Crystal & Space group & System & Theory & Result & observed \\
\hline
SiO2: α-quartz with 1 F, 2 Ge and 2 O added, and 2 Si removed, in charge state −1, structure 5f444b & - & - & our DFT code (PBEsol) & energy from the start -2.61 eV & - \\
B4TiW2 & P42/mmc & - & r²SCAN & volume 9.5 Å³/atom & - \\
Au2PdSc & P4/mmm & - & GGA-PBEsol & density 13.47 g/cm³; states at Fermi level 0.68 per eV per atom & - \\
MoO12Y6 & R-3 & - & HSE06 & calculated band gap 3.65 eV & - \\
Si: the Si(001) surface with 2 Cl and 1 Si added, structure 3c8265 & - & - & our DFT code (PBEsol) & energy from the start -0.71 eV & - \\
LaLi3Sb2 & P-3m1 & (0001) surface plane & r²SCAN & surface energy 0.49 J/m2 & - \\
AsSiTa & P4/nmm & along: 0 0 1 & r²SCAN & ideal tensile strength 13.5 GPa; tensile strain at the peak stress 10 % & - \\
CrGe2LiO6 & Cm & - & r2SCAN+U & largest atomic moment 2.38 μB; magnetisation 0.00 T; lead of parallel spins over the best other order -28 meV per magnetic atom & CrGe2LiO6 (monoclinic pyroxene, low-temperature, P21/c): ordered moment 2.33 μB (powder, for Cr, neutron diffraction) \\
Ce-activated {Ca11Lu1}[Sc7Mg1](Si12)O48 & - & - & ΔSCF with PBEsol & emission energy 2.421 eV & - \\
Cu2PbS4Si & Pc & without spin polarization & r2SCAN+rVV10 & volume 20.1 Å³/atom & - \\
Cd3(OH)6·2H2O & C2/m & - & r2SCAN+D4 & volume 9.0 Å³/atom & - \\
CaRuSi3 & I4mm & (103) surface plane & r²SCAN & surface energy 1.34 J/m2 & - \\
W2B & I4/mcm & - & r²SCAN & net moment 0.00 μB/atom & - \\
F2Mg2Pt & P-3m1 & (0001) surface plane & r²SCAN & surface energy 0.05 J/m2 & - \\
Ta Σ5(310) GB with B & - & - & VASP (PBEsol) & boundary energy -0.017 J/m²; segregation energy of the least bound solute -3.06 eV; boundary expansion 0.351 Å & - \\
Bi2GeO5 & Cmc21 & - & r²SCAN & density 8.08 g/cm³; energy above competing phases 8 meV/atom; cohesive energy 4.36 eV/atom & - \\